* intermetallic MgZrBi (P4/nmm, no. 129): r2SCAN enthalpy of formation -0.21 eV per atom
* CuAl2O4 (Fd-3m): r2SCAN enthalpy of formation -2.51 eV per atom; vs measured: formation enthalpy = -1824 kJ/mol (powder, DSC of the reaction with CO)
* chalcopyrite ZnSnP2 (I-42d): r²SCAN+rVV10 enthalpy of formation -0.26 eV per atom; vs measured: formation enthalpy = -86.6 kJ/mol
* sodium niobium selenide NaNb$_{6}$Se$_{8}$ (P$\bar{3}$, no. 147): r2SCAN enthalpy of formation -1.04 eV per atom
* magnesium vanadium oxide Mg$_{8}$V$_{5}$O$_{16}$ (P1, no. 1): r²SCAN+U enthalpy of formation -2.78 eV per atom
* Ca$_{17}$MgGa$_{18}$Se$_{18}$S$_{27}$ (P3m1, no. 156): vdW-DF-cx enthalpy of formation -1.31 eV per atom
* cesium gallium selenide CsGaSe$_{3}$ (P2$_{1}$/c, no. 14): PBEsol enthalpy of formation -0.77 eV per atom
* AgIn$_{3}$As$_{2}$Se$_{2}$ (P$\bar{4}$m2, no. 115): r2SCAN enthalpy of formation -0.46 eV per atom
* Tm7Ta8MnC16 (#2): r2SCAN enthalpy of formation -0.65 eV per atom
* Zr3NbN2 (Cmcm): r2SCAN enthalpy of formation -1.27 eV per atom
* ScNbSb (I4/mmm): r2SCAN enthalpy of formation -0.71 eV per atom
* intermetallic TiRh$_{4}$ (I4/m, no. 87): r2SCAN enthalpy of formation -0.47 eV per atom
* alpha-MgAgSb: r2SCAN enthalpy of formation -0.27 eV per atom
* intermetallic Nd$_{2}$Fe$_{4}$Ir$_{13}$ (R3m, no. 160): r2SCAN enthalpy of formation -0.26 eV per atom
* MnTe$_{7}$S$_{8}$O$_{32}$ (P1, no. 1): HSE06 enthalpy of formation -1.00 eV per atom
* lanthanum zinc antimonide La$_{2}$ZnSb$_{4}$ (P$\bar{4}$m2, no. 115): r²SCAN+rVV10 enthalpy of formation -0.95 eV per atom